Simulation summary

- trigonal Li4TaB4 [P-3m1]: r2SCAN net magnetic moment 0.00 μB per atom
- orthorhombic LiSrSnSi [Cmcm]: r2SCAN formation energy -0.49 eV per atom
- trigonal Li3Zn [P-3m1]: LDA density 2.28 g/cm³, states at Fermi level 0.33 per eV per atom
- trigonal UV2O6 [P-31m]: r2SCAN+U, harmonic mean phonon frequency by r2SCAN+U 330 cm⁻¹, top of the phonon spectrum by r2SCAN+U 587 cm⁻¹, zero-point energy by r2SCAN+U 61.4 meV per atom
- tetragonal LiSnP [P4/nmm]: r2SCAN volume 19.3 Å³ per atom
- hexagonal CaBeGe [P-6m2]: r2SCAN+rVV10 net magnetic moment 0.00 μB per atom
- LiIn4F5 [I4/m]: r2SCAN density 5.58 g/cm³, energy above competing phases 81 meV/atom, cohesive energy 3.62 eV/atom
- CsReCl4 [P4/mmm]: HSE06 theoretical least direct gap 2.84 eV
- tetragonal Cs2SbI5 [P4/mmm]: r2SCAN formation energy -1.09 eV per atom
- MoZn3 [Pm-3m]: r2SCAN, from the optical spectrum plasma energy of the free electrons 4.02 eV
- RuIrP [F-43m]: r2SCAN density 12.75 g/cm³, cohesive energy 6.04 eV/atom, states at Fermi level 0.81 per eV per atom
- monoclinic Na2ZnTiO4 [Pc]: r2SCAN formation energy -2.39 eV per atom
- Rb2H2TeSe [Pmc21]: DD-RSH-CAM with spin-orbit coupling theoretical excess of the least direct gap over the band gap by DD-RSH-CAM 0.00 eV
- hexagonal ErScO3 [P6_3cm]: r2SCAN density 6.62 g/cm³, energy above competing phases 30 meV/atom
- tetragonal Cu2BeSiSe4 [I-4]: HSE06 formation energy -0.57 eV per atom
- rhombohedral YNb4TcRu4 [R-3m]: r2SCAN formation energy -0.30 eV per atom
- tetragonal BaPdH2 [P4/mmm]: PBEsol logarithmic mean energy of the phonons that couple 34.1 meV, London penetration depth without defects 46 nm, coherence length without defects 3204 nm, spread of the superconducting gap over the Fermi surface 166 %, product of λ and the phonons' mean square energy 1508 meV²
- monoclinic KIn2P2 [P2/m]: r2SCAN volume 28.5 Å³ per atom
- rhombohedral BaSrPt [R3m]: r2SCAN net magnetic moment 0.00 μB per atom
- trigonal Ti4Tc2C5 [P-3m1]: r2SCAN theoretical band gap 0.00 eV
- RbNaMg2F6 [I4mm]: r2SCAN theoretical band gap 7.43 eV
- orthorhombic BPS4 [I222]: r2SCAN mean electron effective mass 1.06 electron masses
- orthorhombic CaPtAl [Pnma]: r2SCAN, for the best-conducting or the mean polarisation energy of the lowest plasmon for the best-conducting or the mean polarisation 13.73 eV
- monoclinic NiWO4 [P2/c]: derived from harmonic phonons (r2SCAN+U, with PBEsol+U's Born charges) harmonic heat capacity per volume at 298 K by r2SCAN+U 2.83 MJ/(m³·K)
- Mn3Sb2 [P42/nmc]: r2SCAN hole mass in the lightest direction 0.82 mₑ, hole mass in the heaviest direction 2.38 mₑ, density-of-states mass of the holes 3.59 mₑ, holes' distance to the next band at their edge 0.26 eV, holes' least distance to the next band, among the states near their edge 0.00 eV, distance from the holes' edge to the other spin's 0.00 eV
- Pd3Cd4Ga [I4/mcm]: PBEsol mean linear thermal expansion at 300 K in the full quasi-harmonic approximation by PBEsol 18.4 10⁻⁶/K, share of the positive part of the expansion at 300 K that modes with a negative Grüneisen parameter cancel, by PBEsol 0.0 %
- rhombohedral KNaSc2O4 [R-3m]: PBEsol theoretical band gap 3.79 eV
- tetragonal NaBa2PbH [P4/mmm]: r2SCAN net magnetic moment 0.00 μB per atom
- trigonal Zr2BBr2 [P-3m1]: r2SCAN width of the hyperbolic range of photon energy 0.81 eV, chroma C* 17, lightness L* 56, redness a* 15, yellowness b* 7, least plasma energy over polarisations 0.54 eV
- tetragonal TeO2 [P-42_1m]: HSE06 theoretical least direct gap 5.02 eV [lab value: TeO2 (alpha-TeO2 (paratellurite), P41212): smallest direct gap = 3.79 eV (powder, diffuse reflectance spectroscopy)]
- trigonal LiRhSeS [P-3m1]: r2SCANh net magnetic moment 0.00 μB per atom
- trigonal NaPbSnH [P3m1]: r2SCAN net magnetic moment 0.00 μB per atom